Computed values

Compound	Space group	Case	Theory	Remark	Result	measured
Pb₆Se₅Te	P6̄m2, No. 187	-	PBEsol	-	formation energy from the elements -0.4 eV per atom	-
VAsH	Cmmm, No. 65	-	PBEsol	not the ground state	cell volume per atom 12 Å³/atom	-
zincblende ZnTe	-	(001) in-plane biaxial strain of +2%	PBE	-	cell volume per atom 30 Å³/atom	unstrained ZnTe (F-43m): volume 28.08 Å³/atom (diffraction)
MnFe3Ni4	P2/m	+1.5% biaxial strain in the (001) plane, other dimensions held	PBEsol	doubtful	strain energy 6.518 meV/atom	-
Ge7Si5	P3m1	-	SCAN	doubtful: the gap is so narrow that the bands may be inverted	hole conductivity effective mass (directional harmonic mean) 0.112 m₀	-
MgZnSe2	Cm	-	r2SCAN	-	cell volume per atom 24 Å³/atom	-
Mg₂CdZnO₄	P4/mmm, No. 123	(001) in-plane biaxial strain of +1.5%	PBEsol	-	lowest optical phonon frequency at Γ (imaginary shown as negative) 93.25 cm^-1	-
WSe₂	-	sheet, strained -1% along both in-plane axes	PBE	-	average nearest-neighbor distance 2.542 Å; z_max − z_min of the atomic positions 3.386 Å; minimum distance from Se to its nearest neighbors 2.542 Å; first-shell Se bond distance (max.) 2.542 Å	-
MoC	P63/mmc	on the lattice of MoN	revTPSS	-	electronic DOS in a window of about ±0.2 eV centered on the Fermi energy 0.327 states/eV per atom	-
Mg₃Hg₅Se₂Te₆	R3m, No. 160	-	PET-OMat-S (machine-learned potential)	-	bulk elastic modulus 35 GPa	-
GaVS4	Cmmm	-	r2SCAN	doubtful	electronic DOS in a window of about ±0.2 eV centered on the Fermi energy 0.319 states/eV per atom	-
GaAl₂As₂Bi	P3m1, No. 156	-	r2SCAN	-	formation energy from the elements -0.3 eV per atom	-
Hf3ZrN2	Imma	-	PBE	-	density 11.52 g/cm^3; average nearest-neighbor distance 2.242 Å; cell parameter a 6.547 Å; b 7.567 Å; cell length c 7.621 Å	-
SrLi₄CTe	R3m, No. 160	external pressure of 6 GPa	PET-OMat-S (machine-learned potential)	without LO-TO splitting	maximum zone-center phonon frequency (no LO-TO splitting) 554 cm^-1	-
ScZnInO₄	R3m, No. 160	(0001) in-plane biaxial strain of +2%	PBE	-	cell parameter a 3.506 Å; cell length c 26.42 Å; density 5.122 g/cm^3; average nearest-neighbor distance 2.070 Å; minimum distance from Zn to its nearest neighbors 1.996 Å; first-shell Zn bond distance (max.) 2.089 Å	-
Ca3In	Fm-3m	-	PET-OMat-S (machine-learned potential)	without LO-TO splitting	maximum zone-center phonon frequency (no LO-TO splitting) 178 cm^-1	-